DFT-PBE predicts that EuPdTe [P63/mmc] has a volume of 25.7 A^3/atom.

DFT-PBE predicts that KLi2BN2 [I4/mmm] has a volume of 11.9 A^3/atom.

DFT (r2SCAN) predicts that MgVSiO4 [Pnma] has a volume of 10.6 A^3/atom.

HSEsol gives calcium cadmium sulfide (CaCdS2) [P3m1, #156] a volume of 24.0 A^3/atom.

DFT (r2SCAN) predicts that cobalt platinum fluoride (CoPtF6) [R-3, #148] has a volume of 12.3 A^3/atom. Measurements on it find a volume of 12.46 Å³/atom (diffraction).

DFT (r2SCAN) gives zirconium beryllium phosphide (ZrBeP) [P63/mmc, #194] a volume of 13.7 A^3/atom.

DFT (r2SCAN) gives lanthanum osmium silicide (LaOsSi3) [I4mm, #107] a volume of 18.4 A^3/atom.

DFT (r2SCAN) predicts that BaBe2P2 [I4/mmm] has a volume of 18.1 A^3/atom.

DFT (r2SCAN) gives LaRh3In2 [P6/mmm] a volume of 20.0 A^3/atom.

r2SCAN+U predicts that Li2Co2(PO4)(P2O7) [Cm, #8] has a volume of 10.7 A^3/atom.

r2SCAN+D4 predicts that Sb2OS2 (antimony oxysulfide) [Pnma, #62] has a volume of 24.1 A^3/atom. As measured, Sb2OS2 (P-1) has a volume of 21.36 Å³/atom (diffraction).

r2SCAN+rVV10 predicts that LiHCO3·H2O [P-1, #2] has a volume of 9.3 A^3/atom.

DFT (r2SCAN) predicts that Ca2AuSb [Fm-3m] has a volume of 26.3 A^3/atom.

r2SCAN+U gives LiNiVO4 (lithium nickel vanadate) [Imma, #74] a volume of 9.8 A^3/atom.

DFT-PBE gives ScCoGa5 intermetallic [P4/mmm, #123] a volume of 16.3 A^3/atom.

r2SCAN+rVV10 predicts that trigonal iron thiogallate has a volume of 20.0 A^3/atom. Experimentally, it has a volume of 19.91 Å³/atom (diffraction).